Simulation summary

| formula | space group | theory | B_R (300 K, PBEsol) [GPa] | measured |
|---|---|---|---|---|
| Ru2YbSi2 | I4/mmm, tetragonal | PBEsol, Reuss's bound at 300 K | 141.8 | - |
| filled skutterudite LaOs4P12 | Im-3 | PBEsol, Reuss's bound at 300 K | 182.8 | bulk modulus 190 GPa (powder, high-pressure synchrotron XRD) |
| ScSiB | P-6m2 | PBEsol, Reuss's bound at 300 K | 136 | - |
| oP10-chromium tetraboride | - | PBEsol, Reuss's bound at 300 K | 264 | bulk modulus 232 GPa |
| NaB6 | Pm-3m, cubic | PBEsol, Reuss's bound at 300 K | 132 | - |
| Zr5Si3C | P63/mcm | PBEsol, Reuss's bound at 300 K | 145.8 | - |
| AlYSi | P-6m2, hexagonal | PBEsol, Reuss's bound at 300 K | 82 | - |
| In5CoHo | P4/mmm, tetragonal | PBEsol, Reuss's bound at 300 K | 74.3 | - |
| ScCuGe | P-62m | PBEsol, Reuss's bound at 300 K | 111.4 | - |
| niobium diboride | R-3m, rhombohedral | PBEsol, Reuss's bound at 300 K | 270 | - |
| LaB2C4 | Cmmm, orthorhombic | PBEsol, Reuss's bound at 300 K | 124 | - |
| Ti3MgN4 | R-3m, rhombohedral | PBEsol, Reuss's bound at 300 K | 239 | - |
| Pa3P4 | I-43d, cubic | PBEsol, Reuss's bound at 300 K | 137.3 | - |
| NaPd2In | I4/mmm | PBEsol, Reuss's bound at 300 K | 92 | - |
| double perovskite barium zinc tungstate | - | PBEsol, Reuss's bound at 300 K | 134 | - |
| ZnTb2Sb4 | P-4m2, tetragonal | PBEsol, Reuss's bound at 300 K | 61.6 | - |